Calculated properties

| Crystal | Symmetry | System | Method | Remark | Result | observed |
|---|---|---|---|---|---|---|
| Al2B4N3P3 | C222 | +3% uniaxial strain along [100] | PET-OMat-S (machine-learned potential) | - | lattice thermal conductivity at room temperature, averaged over x, y and z 22.31 W/m·K; isotropic average of the lattice thermal conductivity tensor at room temperature in the absence of isotopic disorder 22.52 W/m·K | - |
| MgAs₂ | I4₁22, tetragonal | at 1 GPa | PET-MAD-S 1.6 (machine-learned potential) | - | lattice thermal conductivity at room temperature, averaged over x, y and z 6.279 W/m·K; in-plane (⊥ c) lattice thermal conductivity at room temperature 5.395 W/m·K; phonon thermal conductivity along the c-axis at room temperature 8.047 W/m·K; isotropic average of the lattice thermal conductivity tensor at room temperature in the absence of isotopic disorder 6.330 W/m·K | - |
| scheelite zirconium germanate | - | - | PET-OMat-S (machine-learned potential) | - | lattice thermal conductivity at room temperature, averaged over x, y and z 9.863 W/m·K; in-plane (⊥ c) lattice thermal conductivity at room temperature 11.80 W/m·K; phonon thermal conductivity along the c-axis at room temperature 5.987 W/m·K; isotropic average of the lattice thermal conductivity tensor at room temperature in the absence of isotopic disorder 10.04 W/m·K | - |
| 2H-CuAlO2 | P63/mmc | -2% biaxial strain in the (11-20) plane | PET-OMat-S (machine-learned potential) | - | lattice thermal conductivity at room temperature, averaged over x, y and z 50.44 W/m·K; in-plane (⊥ c) lattice thermal conductivity at room temperature 48.33 W/m·K; phonon thermal conductivity along the c-axis at room temperature 54.66 W/m·K; isotropic average of the lattice thermal conductivity tensor at room temperature in the absence of isotopic disorder 51.06 W/m·K | unstrained CuAlO2 (delafossite, R-3m): thermal conductivity = 3.5 W/(m K) (298 K) |
| Cu2GaAlSe4 | I-4 | - | PBEsol | doubtful | lattice thermal conductivity at room temperature, averaged over x, y and z 8.034 W/m·K; in-plane (⊥ c) lattice thermal conductivity at room temperature 7.934 W/m·K; phonon thermal conductivity along the c-axis at room temperature 8.236 W/m·K; isotropic average of the lattice thermal conductivity tensor at room temperature in the absence of isotopic disorder 8.125 W/m·K | - |
| GeSi₄ | C2/m, monoclinic | - | PET-OMat-S (machine-learned potential) | - | lattice thermal conductivity at room temperature, averaged over x, y and z 51.13 W/m·K; isotropic average of the lattice thermal conductivity tensor at room temperature in the absence of isotopic disorder 56.49 W/m·K | Si0.8Ge0.2 (alloy, Fd-3m): thermal conductivity = 9 W/(m K) (298 K, bulk alloy, approximate) |
| Hg3Zn3S5Se | P3m1 | - | r2SCAN | doubtful | lattice thermal conductivity at room temperature, averaged over x, y and z 1.520 W/m·K; in-plane (⊥ c) lattice thermal conductivity at room temperature 1.872 W/m·K; isotropic average of the lattice thermal conductivity tensor at room temperature in the absence of isotopic disorder 1.541 W/m·K | - |
| rocksalt magnesium selenide | - | -1.5% uniaxial strain along [111] | PET-MAD-S 1.6 (machine-learned potential) | - | lattice thermal conductivity at room temperature, averaged over x, y and z 10.90 W/m·K; in-plane (⊥ c) lattice thermal conductivity at room temperature 10.57 W/m·K; phonon thermal conductivity along the c-axis at room temperature 11.58 W/m·K; isotropic average of the lattice thermal conductivity tensor at room temperature in the absence of isotopic disorder 11.24 W/m·K | - |
| iron diboride (FeB₂) | Pnma, orthorhombic | at 5 GPa | PET-OMAD-S (machine-learned potential) | - | lattice thermal conductivity at room temperature, averaged over x, y and z 49.80 W/m·K; isotropic average of the lattice thermal conductivity tensor at room temperature in the absence of isotopic disorder 51.65 W/m·K | - |
| InAl4PAs4 | R3m | +2% biaxial strain in the (0001) plane | PET-OMat-S+D3(BJ) (machine-learned potential) | - | lattice thermal conductivity at room temperature, averaged over x, y and z 18.17 W/m·K; in-plane (⊥ c) lattice thermal conductivity at room temperature 23.46 W/m·K; isotropic average of the lattice thermal conductivity tensor at room temperature in the absence of isotopic disorder 18.18 W/m·K | - |
| Mg2SnSiN4 | I-42m | at 10 GPa | PET-OMAD-S (machine-learned potential) | - | lattice thermal conductivity at room temperature, averaged over x, y and z 53.34 W/m·K; in-plane (⊥ c) lattice thermal conductivity at room temperature 57.28 W/m·K; phonon thermal conductivity along the c-axis at room temperature 45.46 W/m·K; isotropic average of the lattice thermal conductivity tensor at room temperature in the absence of isotopic disorder 59.80 W/m·K | - |
| Mg₂ZnO₃ | I4/mmm, tetragonal | -2.4% uniaxial strain along [110] | PET-MAD-S 1.6 (machine-learned potential) | - | lattice thermal conductivity at room temperature, averaged over x, y and z 19.47 W/m·K; in-plane (⊥ c) lattice thermal conductivity at room temperature 21.95 W/m·K; isotropic average of the lattice thermal conductivity tensor at room temperature in the absence of isotopic disorder 20.26 W/m·K | - |
| Li₂Be₂PSb | P4mm, tetragonal | - | r2SCAN | - | lattice thermal conductivity at room temperature, averaged over x, y and z 3.639 W/m·K; isotropic average of the lattice thermal conductivity tensor at room temperature in the absence of isotopic disorder 3.649 W/m·K | - |
| TiSnGe₂O₈ | Imm2, orthorhombic | - | r2SCAN | doubtful: two programs disagree under PBEsol | lattice thermal conductivity at room temperature, averaged over x, y and z 12.02 W/m·K; isotropic average of the lattice thermal conductivity tensor at room temperature in the absence of isotopic disorder 12.24 W/m·K | - |
| zinc-blende CdS | F-43m | - | PET-MAD-S 1.6 (machine-learned potential) | - | lattice thermal conductivity at room temperature, averaged over x, y and z 15.26 W/m·K; isotropic average of the lattice thermal conductivity tensor at room temperature in the absence of isotopic disorder 16.08 W/m·K | CdS (P63mc): thermal conductivity = 16 W/(m K) (300 K) |
| perovskite potassium magnesium fluoride | - | - | PET-MAD-S 1.6 (machine-learned potential) | - | lattice thermal conductivity at room temperature, averaged over x, y and z 7.587 W/m·K; isotropic average of the lattice thermal conductivity tensor at room temperature in the absence of isotopic disorder 7.659 W/m·K | thermal conductivity = 10 W/(m K) (295 K) |